Computed values

crystal & space group & method & V/N [Å^3/atom] & experimental value \\
\hline
perovskite MnRbF3 & - & r2SCAN & 15.2 & - \\
LaIn3 & Pm-3m & BEEF-vdW & 28.2 & - \\
Na3Sn2ClF6 & R-3c & PBE & 18.4 & - \\
Hg7InS6Cl5 & P-1 & AM05 & 27.0 & volume = 25.02 Å³/atom (293 K, diffraction) \\
honeycomb IrNa2O3 & - & r2SCAN+D4 & 11.2 & - \\
InKSe2 & C2/c & revTPSS & 32.5 & volume = 31.17 Å³/atom (diffraction) \\
stibnite (Sb2S3) & - & vdW-DF3-opt2 & 24.2 & volume = 24.25 Å³/atom (173 K, diffraction) \\
KBaB5O9 & P21/c & MS2 & 12.5 & volume = 12.29 Å³/atom (296 K, diffraction) \\
L21 AlNbNi2 & - & vdW-DF3-opt2 & 13.2 & - \\
Sc2Co & I4/mcm & BEEF-vdW & 18.7 & volume = 19.04 Å³/atom (diffraction) \\
B2 AgMg & - & HSE06 & 18.4 & volume = 16.85 Å³/atom (diffraction) \\
CdCs2Ge3Se8 & P212121 & r2SCAN-L & 33.0 & volume = 31.10 Å³/atom (293 K, diffraction) \\
Heusler Mn2VGa & Fm-3m & LDA & 11.4 & volume = 14.15 Å³/atom (diffraction) \\
cubic Laves phase Fe2Lu & - & PBE & 15.2 & - \\
Li2In2SiS6 & Cc & PBEsol & 21.6 & volume = 21.87 Å³/atom (296 K, diffraction) \\
Sn2Ta2O7 & Fd-3m & vdW-DF3-opt2 & 13.8 & volume = 13.08 Å³/atom (diffraction) \\